crystal	symmetry	system	theory	remark	result	measured
CuAl3As2S2	P-4m2	on the lattice of CuAl3As2Se2	DFT (r2SCAN)	-	G$_{VRH}$ 39.03 GPa; polycrystalline Young's modulus (Hill) 94.96 GPa; C11 122.6 GPa; C12 13.53 GPa; C13 35.61 GPa	-
barium chromium sulfide BaCrS$_{2}$	P4/nmm	AFM ↑↓↑↓	DFT (r2SCAN)	-	net magnetization 0.00 μ_B/atom	-
Hf$_{3}$C$_{2}$Sb	P6$_{3}$/mmc	-	HSE12s	-	theoretical E$_{g}$ 0.00 eV	-
intermetallic Fe$_{3}$Al$_{2}$Sn	P$\bar{3}$m1	-	PBEsol+DMFT	-	largest persistent d-electron local moment in the paramagnet 0.458 μ_B; largest instantaneous d-electron local moment 1.700 μ_B; quasiparticle mass enhancement 1/Z 1.568	-
C30H15IN9	P1	at 3 GPa	DFT (LDA)	-	maximum spin magnetic moment on a single atom 0.000 μ_B	-
PtTa$_{2}$S$_{4}$Se$_{2}$	C2/m	-	rev-vdW-DF2	-	V/N 20.2 Å³ per atom	-
FePt3	I4/mmm	-	HSE12s	doubtful	V/N 14.8 Å³ per atom	FePt3 (Pm-3m): volume = 14.42 Å³/atom (diffraction)
Hf$_{3}$SSe$_{3}$Te$_{2}$	Cm	uniaxial [010] strain of -1.5%	hybrid DFT (HSE06)	doubtful	theoretical E$_{g}$ 0.31 eV	-
mercury zinc selenide HgZn$_{3}$Se$_{4}$	P$\bar{4}$m2	-	DFT-PBEsol	-	hole conductivity effective mass (directional harmonic mean) 0.124 m₀; G$_{VRH}$ 24.15 GPa; polycrystalline Young's modulus (Hill) 64.10 GPa; C11 99.95 GPa; C12 32.31 GPa	-
WPt$_{2}$S$_{4}$Te$_{2}$	C2/m	-	DFT-PBEsol	-	V/N 21.2 Å³ per atom	-
Si$_{2}$CN$_{4}$	Aea2	uniaxial [010] strain of +0.5%	hybrid DFT (HSE06)	-	theoretical direct band gap 5.850 eV; energy relative to the unstrained structure 0.386 meV/atom; uniaxial stress σ (positive in tension) 1.905 GPa	-
Bi$_{7}$SbTe$_{12}$	Pm	-	PBEsol+D3	-	hole conductivity effective mass (directional harmonic mean) 0.268 m₀	-
intermetallic TaZr$_{4}$W$_{5}$	P4/mmm	-	optPBE-vdW	-	DOS within ~0.2 eV of E$_{F}$ 1.456 states/eV per atom	-
intermetallic MnIr$_{2}$	Cmcm	-	DFT (LDA)	not the ground state; doubtful	theoretical E$_{g}$ 0.00 eV	-
PbS2	P63mc	-	SCAN	doubtful: the gap is so narrow that the bands may be inverted	hole conductivity effective mass (directional harmonic mean) 1.081 m₀	-
intermetallic ScPt$_{5}$In$_{2}$	I4/mmm	under biaxial strain of +0.75% in the (001) plane	PET-OMAD-S (machine-learned potential)	-	V/N 16.5 Å³ per atom	-